First-principles data

Ge2SSe (No. 26), freestanding sheet, N = 2 layers
functional: rev-vdW-DF2
remark: doubtful
ionization potential: 4.91 eV
experiment: Ge2SSe (alloy, Pnma): ionisation energy = 5.6 eV (XPS)

BaNi2Al9 (No. 191)
functional: PET-OMat-S (machine-learned potential)
energy of formation: -0.38 eV per atom